Task: estimate the r²SCAN+rVV10 result for Ba2BiI in R-3m.
Answer: average volume per atom 46.2 Å^3/atom

Q: What does r²SCAN+rVV10 give for tetragonal Lu<sub>5</sub>N<sub>5</sub>Zn<sub>2</sub> in I4/mmm, #139?
A: The average volume per atom is 13.4 Å^3/atom.

Task: estimate the GGA-PBEsol result for SrAu2Si2 in I4/mmm.
Answer: average volume per atom 20.2 Å^3/atom
Experiment gives it a volume of 19.36 Å³/atom (diffraction).

Q: What does r²SCAN give for cubic Ho<sub>2</sub>O<sub>7</sub>Ti<sub>2</sub> in Fd-3m, #227?
A: The average volume per atom is 11.5 Å^3/atom.